formula	symmetry	case	functional	result	experiment
Ca2NbO4	I4/mmm	-	DFT-r2SCAN	computed band gap 0.00 eV	-
K₂RhO₂F	P3̄m1, trigonal	-	PET-OMat-S (machine-learned potential)	elastic constant C44 42.27 GPa; Poisson's ratio (Hill average) 0.260; longitudinal speed of sound in a polycrystal 5.706 km/s; transverse speed of sound in a polycrystal 3.248 km/s; elastic Debye temperature 441.5 K	-
MgInZr8Au2	I4/mmm	-	optB88-vdW	density of states within about 0.4 eV of the Fermi level 0.890 states/eV per atom	-
BeCdZnTe₂Se	C2, monoclinic	-	DFT-HSE06	computed band gap 2.13 eV	-
PtSi₄C₄Sn	P3m1, trigonal	-	DFT-HSE06	formation energy -0.04 eV/atom	-
CSi3	Fmm2	-	PET-OMAD-S (machine-learned potential)	volume 15.3 Å³/atom	-
Ta₂Ge	I4/mmm, tetragonal	-	DFT-PBEsol	lowest optical phonon at the zone centre (negative if imaginary) 165.2 cm⁻¹	-
Be2Zn2Se3S	Cm	-	DFT-PBEsol	volume 18.7 Å³/atom	-
α-PbO	P4/nmm	+1.5% biaxial strain in the (110) plane	DFT-HSE06	computed smallest direct gap 3.155 eV	unstrained PbO (P4/nmm): smallest direct gap 2.84 eV (300 K, optical absorption)
Cd₄Te₃O	P4̄3m, cubic	-	DFT-PBEsol	longitudinal speed of sound in a polycrystal 3.220 km/s; transverse speed of sound in a polycrystal 1.260 km/s; elastic Debye temperature 139.1 K	-
RbScPH	P6₃mc, hexagonal	-	DFT-PBEsol	electron effective mass 1.74 m_e	-
chalcopyrite ZnGeN₂	-	+1% biaxial (001) strain at constant perpendicular cell length	PET-OMat-S+D3(BJ) (machine-learned potential)	energy relative to the unstrained cell 2.582 meV/atom; mean in-plane stress, positive in tension 3.515 GPa	-